Compound & Space group & Case & Functional & Remark & Result & measured \\
\hline
zinc blende ZnSe & F$\bar{4}$3m & ε$_{biax}$ = -1% in the (111) plane & PBEsol & - & unit cell dimension a 5.606 Å; mass per unit volume 5.444 g/cc; nearest-neighbor distance averaged over all atoms 2.425 Å; shortest Se–neighbor distance in the first coordination shell 2.425 Å; maximum distance from Se to its first-shell neighbors 2.434 Å; strain perpendicular to the (111) plane 0.671 % & unstrained ZnSe (F-43m): a = 5.671 Å (300 K); unstrained ZnSe (sphalerite, F-43m): density = 5.28 g/cm³ \\
C2 Nb1 Si1 & P$\bar{4}$m2 & - & PET-OMAD-S (machine-learned potential) & - & elastic stiffness coefficient c$_{44}$ 42.78 GPa; Poisson's ratio (Hill) 0.365; polycrystalline longitudinal elastic wave velocity v$_l$ 7.513 km s⁻¹; v$_t$ (polycrystal) 3.468 km s⁻¹; Debye characteristic temperature from elastic data 505.6 K & - \\
Hg1 Y1 & Pm$\bar{3}$m & - & PBEsol & - & unit cell dimension a 3.666 Å; mass per unit volume 9.758 g/cc; nearest-neighbor distance averaged over all atoms 3.175 Å; average bond length from Hg to its 8 closest atoms 3.175 Å & a = 3.682 Å (diffraction) \\
ditantalum silicide & I4/mcm & under 16 GPa & PBEsol & - & 300 K lattice-scattering resistivity in the basal plane 39.94 μΩ·cm; phonon-induced electrical resistivity in the c direction at 300 K 22.56 μΩ·cm; electronic MFP λ$_e$ (T = 300 K) 6.085 nm & Ta2Si (C16, I4/mcm) at ambient pressure: resistivity = 124 μΩ cm; Ta2Si (I4/mcm) at ambient pressure: resistivity = 124 μΩ cm (293 K) \\
Sr2N & R-3m & - & WC & doubtful: it includes the strain energy of another functional's geometry & ΔE$_f$ -0.86 eV/atom & - \\
ordered CsI$_{0.25}$Br$_{0.75}$ & Im$\bar{3}$m & - & PBE & - & polycrystalline longitudinal elastic wave velocity v$_l$ 2.521 km s⁻¹; v$_t$ (polycrystal) 1.392 km s⁻¹; Debye characteristic temperature from elastic data 132.9 K & - \\
ringwoodite (magnesium orthosilicate) & - & - & HSEsol & - & computed energy gap 6.83 eV & Mg2SiO4 (forsterite, Pnma): band gap = 8.4 eV (single crystal) \\
thallium bismuth sulfide & R$\bar{3}$m & - & PET-OMAD-S (machine-learned potential) & - & elastic stiffness coefficient c$_{44}$ 28.98 GPa; Poisson's ratio (Hill) 0.284; polycrystalline longitudinal elastic wave velocity v$_l$ 3.077 km s⁻¹; v$_t$ (polycrystal) 1.691 km s⁻¹; Debye characteristic temperature from elastic data 189.3 K & - \\